Calculated properties

Fe2 Ga1 Ti1 (P4/mmm) | r²SCAN (remark: doubtful: it relaxed to a cell whose proportions differ from the given one's by over 8%) | elastic stiffness coefficient c13 62.05 GPa | elastic stiffness coefficient c33 259.1 GPa | elastic stiffness coefficient c44 78.79 GPa | highest zone-center phonon frequency of the computed cell 319.9 cm^-1 | maximum local spin moment 2.215 μ_B | Voigt-Reuss-Hill Poisson ratio ν_VRH 0.241
Al4 Gd1 In2 Y1 (P4/mmm), superlattice period 1 + 1 | GGA-PBEsol | elastic stiffness coefficient c13 34.50 GPa | elastic stiffness coefficient c33 142.8 GPa | elastic stiffness coefficient c44 57.46 GPa | maximum local spin moment 7.015 μ_B | Voigt-Reuss-Hill Poisson ratio ν_VRH 0.193 | longitudinal sound speed in the polycrystalline material 4.989 km/s
Co6 Ni1 Pt1 (P4/mmm), superlattice period 1 + 1 | GGA-PBEsol | elastic stiffness coefficient c13 192.8 GPa | elastic stiffness coefficient c33 313.2 GPa | elastic stiffness coefficient c44 161.9 GPa | maximum local spin moment 1.714 μ_B | Voigt-Reuss-Hill Poisson ratio ν_VRH 0.290 | longitudinal sound speed in the polycrystalline material 5.917 km/s
tetrataenite (NiFe) | GGA-PBEsol | elastic stiffness coefficient c13 164.7 GPa | elastic stiffness coefficient c33 341.3 GPa | elastic stiffness coefficient c44 146.0 GPa | maximum local spin moment 2.568 μ_B | Voigt-Reuss-Hill Poisson ratio ν_VRH 0.285 | longitudinal sound speed in the polycrystalline material 6.243 km/s [experiment: NiFe (alloy, Fm-3m): ordered moment = 2.6 μB (for Fe, neutron diffuse scattering)]
Co2 Cu1 Sn1 (P4/mmm) | GGA-PBEsol | elastic stiffness coefficient c13 158.9 GPa | elastic stiffness coefficient c33 212.6 GPa | elastic stiffness coefficient c44 116.4 GPa | highest zone-center phonon frequency of the computed cell 264.7 cm^-1 | maximum local spin moment 0.623 μ_B | Voigt-Reuss-Hill Poisson ratio ν_VRH 0.315
B4 Ir3 Pu2 Rh3 (P6/mmm), superlattice period 1 + 1 | GGA-PBEsol | elastic stiffness coefficient c13 195.5 GPa | elastic stiffness coefficient c33 381.6 GPa | elastic stiffness coefficient c44 141.2 GPa | maximum local spin moment 4.797 μ_B | Voigt-Reuss-Hill Poisson ratio ν_VRH 0.295 | longitudinal sound speed in the polycrystalline material 5.215 km/s
Al1 Fe1 Mn2 (P4/mmm) | GGA-PBEsol | elastic stiffness coefficient c13 164.2 GPa | elastic stiffness coefficient c33 210.9 GPa | elastic stiffness coefficient c44 180.4 GPa | highest zone-center phonon frequency of the computed cell 409.3 cm^-1 | maximum local spin moment 1.825 μ_B | Voigt-Reuss-Hill Poisson ratio ν_VRH 0.276
Al8 Co1 Fe2 Mn1 (P4/mmm), superlattice period 1 + 1 | GGA-PBEsol | elastic stiffness coefficient c13 110.7 GPa | elastic stiffness coefficient c33 219.0 GPa | elastic stiffness coefficient c44 166.1 GPa | maximum local spin moment 0.948 μ_B | Voigt-Reuss-Hill Poisson ratio ν_VRH 0.236 | longitudinal sound speed in the polycrystalline material 7.663 km/s